Simulation summary

LDA gives an As-on-Sb substitution (As$_{\mathrm{Sb}}$) in CdInSbTe in R3m (substitution level 1/7) (remark: doubtful: it includes the strain energy of another functional's geometry) an energy of substitution of -0.17 eV. PBEsol gives Cr$_4$GeSe$_8$ in F$\bar{4}$3m an a-axis length of 10.32 angstrom. HISS gives AgAuPdSn(110) surface in F$\bar{4}$3m (slab thickness = 18.4 Å) an electronic density of states near the Fermi level (within about 0.2 eV) of 0.268 states/eV per atom. optB86b-vdW gives Cd substituting for Pd (15-fold site) in CaPd12 in P6/mmm (2.78% Cd) an electronic density of states near the Fermi level (within about 0.4 eV) of 1.371 states/eV per atom. r2SCAN gives Ta$_4$Al$_2$CN(11$\bar{2}$0) surface in P$\bar{3}$m1 (slab thickness = 4.5 Å) an E$_{surf}$ of 2.57 J/m2. r2SCAN predicts that Sc5FeZn4 in P4/mmm has an a-axis length of 3.258 angstrom and a lattice parameter c of 16.71 angstrom. HISS gives Ti$_2$PtNi$_2$ in P4/mbm a calculated energy band gap of 0.00 eV. PBEsol gives the (100) surface of YNiCuSi2 in I-4m2 (9.8 Å film) an electronic density of states near the Fermi level (within about 0.2 eV) of 0.590 states/eV per atom. r2SCAN gives a Si-on-Al substitution (Si$_{\mathrm{Al}}$) (next to 2 As and 2 P) in Ga$_2$AlP$_2$As in Pmm2 (substitution level 1/4) an a-axis length of 3.928 angstrom, a unit-cell parameter b of 3.895 angstrom, a lattice parameter c of 16.44 angstrom, an avg. dopant–NN distance (4 neighbors) of 2.343 angstrom and a volume change per atom of -0.863 %. r²SCAN+rVV10 gives Li substituting for Ni in LaNiO3 in R-3c (1 in 8) an electronic density of states near the Fermi level (within about 0.4 eV) of 0.099 states/eV per atom, a near-E$_F$ spin polarization of 69.46 %, a net spin magnetization integrated over the cell of 5 Bohr magnetons and a largest local magnetic moment (spin contribution) of 1.055 Bohr magnetons. r2SCAN gives neutral antisite Nb on the Pt sublattice (Nb$_{\mathrm{Pt}}$) in NbCo$_2$Pt in P4/mmm (32-atom host supercell) an electronic density of states near the Fermi level (within about 0.4 eV) of 0.513 states/eV per atom, a near-E$_F$ spin polarization of -14.52 %, a net spin magnetization integrated over the cell of 10.34 Bohr magnetons and a largest local magnetic moment (spin contribution) of 0.974 Bohr magnetons. HSE06 predicts that InGa$_2$B$_2$P$_5$(11$\bar{2}$0) surface in R3m (slab thickness = 5.4 Å) has a ⟨d$_{NN}$⟩ of 2.093 angstrom and a vertical distance between the film's topmost and bottommost nuclei of 4.409 angstrom. r2SCAN gives TaVCu in Cmmm an atomic volume of 14.4 Å^3/atom. HSE06 predicts that Ba$_3$SrPt$_3$(0001) surface in R$\bar{3}$ (slab thickness = 12.0 Å) has a calculated energy band gap of 0.00 eV. SevenNet-l3i5 (machine-learned potential) predicts that Ba$_3$Be$_3$As$_2$PH$_3$ in R3 has a bulk elastic modulus of 61 GPa. PBEsol+DMFT predicts that a Sn-on-Ge substitution (Sn$_{\mathrm{Ge}}$) in FeGe$_2$ in I4/mcm (substitution level 1/16) has a largest lasting magnetic moment of any d shell in the paramagnetic regime of 1.010 Bohr magnetons and a max. instantaneous d moment of 1.941 Bohr magnetons. In the lab, ZrH (P42/mmc) shows a volume of 13.01 Å³/atom (diffraction). PET-MAD-S 1.6 (machine-learned potential) gives γ-ZrH in P4$_2$/mmc an atomic volume of 13.2 Å^3/atom. r²SCAN+rVV10 predicts that Nb$_5$CrMn$_4$(101) surface in P4/mmm (slab thickness = 11.9 Å) has an E$_{surf}$ of 2.69 J/m2. HSE06 predicts that NbTa$_7$Mo in Imm2 has an electronic density of states near the Fermi level (within about 0.4 eV) of 0.978 states/eV per atom and an energy of mixing ΔE$_{mix}$ (reference states: NbMo$_8$ and NbTa$_8$, both in space group I4/mmm) of -45.21 meV atom⁻¹. HSE06 gives SrIr$_2$In$_2$(100) surface in I4/mmm (slab thickness = 9.0 Å) a calculated energy band gap of 0.00 eV. MACE-MPA-0 (machine-learned potential) gives a neutral Al vacancy (next to 1 Ag, 2 Al, 3 Cu and 6 Ti) in Ti4AgCu3Al4 in Amm2 (36-atom cell, from the pure elements) an E$_{form}$ of 2.25 eV. HSE06 gives the (110) surface of ThRhSb in F-43m (9.4 Å film) an ionisation energy of 3.79 eV. r2SCAN gives Cu3AgSi2Se6 in P1 an energy of mixing ΔE$_{mix}$ (reference states: Cu$_2$SiSe$_3$ and Ag$_2$SiSe$_3$, both in space group Cm) of 8.438 meV atom⁻¹. Experiment gives Cu2ZnSnS4 (I-42m) a = 5.434, c = 10.856 Å (single crystal, single-crystal diffraction). HSE06 predicts that Cu$_2$ZnSnS$_4$ in I$\bar{4}$2m has an a-axis length of 5.434 angstrom and a lattice parameter c of 10.94 angstrom. PBEsol predicts that Hf$_3$CP in Cmcm has an atomic volume of 15.5 Å^3/atom. PBEsol predicts that a Pb-on-Pt substitution (Pb$_{\mathrm{Pt}}$) (site 2 of 2) in Pt$_3$Ni$_5$ in C2/m (substitution level 1/9) has an electronic density of states near the Fermi level (within about 0.4 eV) of 1.453 states/eV per atom, a near-E$_F$ spin polarization of -50.35 %, a net spin magnetization integrated over the cell of 10.83 Bohr magnetons and a largest local magnetic moment (spin contribution) of 0.727 Bohr magnetons. LDA predicts that a (010) film of Cd$_4$ZnS$_5$ (~10 Å thick ({110} of the parent cubic lattice), outermost S replaced by Te) has a calculated smallest direct gap of 0.711 eV. optB86b-vdW predicts that a Se-on-S substitution (Se$_{\mathrm{S}}$) (site 1 of 2) in AsS in P2$_1$2$_1$2$_1$ (substitution level 1/16) (remark: doubtful: it includes the strain energy of another functional's geometry) has an energy of substitution of 0.29 eV. PBEsol predicts that RuNiCu(010) surface in Imm2 (slab thickness = 5.4 Å) has a calculated energy band gap of 0.00 eV. HSE06 predicts that the (001) surface of La3FeC3 in Cmcm (13.6 Å film) has an electronic density of states near the Fermi level (within about 0.2 eV) of 0.283 states/eV per atom, a near-E$_F$ spin polarization of 7.66 % and a largest local magnetic moment (spin contribution) of 1.828 Bohr magnetons. Experiment gives TiS2 (P-3m1) a density of 3.28 g/cm³. r2SCAN predicts that cubic TiS2 in Fd-3m has an a-axis length of 9.809 angstrom, a mass density of 3.152 g/cc, a ⟨d$_{NN}$⟩ of 2.428 angstrom and an average distance d$_{avg}$ from Ti to the 6 nearest atoms of 2.428 angstrom. LAK predicts that Al3GaGe2O10 in Pnn2 (remark: doubtful: it includes the strain energy of another functional's geometry) has a ΔE$_f$ of -2.63 eV/atom.